DFT results

compound, symmetry, system, lab value, functional, remark, result
Ga3Nb3N8, Pm, ε_biax = +2% in the (100) plane, -, GGA-PBE, -, "ΔE vs. the undeformed cell 6.030 meV/atom; average in-plane normal stress (+ tensile, − compressive) 3.454 GPa"
GeZrO4, Cmmm, +2% uniaxial strain along [010], unstrained GeZrO4 (I41/a): volume = 10.41 Å³/atom (diffraction), WC, -, volume per atom 11.4 Å³ per atom
Nb4ZrSe9Te, P3m1, -, -, PBE+D3(BJ), -, ΔHf -0.88 eV atom⁻¹
InGaTe2, I222, -1% biaxial strain in the (010) plane, -, GGA-PBEsol, -, longest Te bond length in the first coordination shell 2.808 Å; (010) out-of-plane strain 0.824 %
2H-carborundum, P63mc, initial structure: wurtzite, -, WC, doubtful: it includes the strain energy of another functional's geometry, relative energy vs. the P63mc polymorph 3.34 meV/atom
CrWN2, Pmm2, under uniaxial strain of -2% in the [010] direction, -, GGA-PBE, -, volume per atom 9.2 Å³ per atom
Li2TaNbO6, C2, -, -, GGA-PBE, doubtful, harmonic mean of the directional hole effective masses 1.516 m_0
Sb2Se2Te, -, "two-dimensional structure, biaxial strain ε∥ = -1.6%", -, GGA-PBEsol, doubtful, VBM depth below vacuum 5.23 eV
CaMgAsI, Pmm2, ε_biax = +3% in the (001) plane, -, PBE+D3(BJ), -, lowest Γ-point phonon frequency excluding acoustic modes (imaginary reported as negative) 41.13 cm-1
Co3Cu3Cd2N2, P-4m2, +2.4% biaxial (001) strain at constant perpendicular cell length, -, GGA-PBEsol, -, computed E_gap 0.00 eV
Ta2MoC3, I4/mmm, -3% uniaxial strain along [100], -, PET-OMat-S (machine-learned potential), -, ΔE vs. the undeformed cell 15.11 meV/atom; applied uniaxial stress (σ > 0 for tension) -14.77 GPa
AlVTe4, P-6m2, -, -, LDA, -, net magnetic moment μ 0.14 μB/atom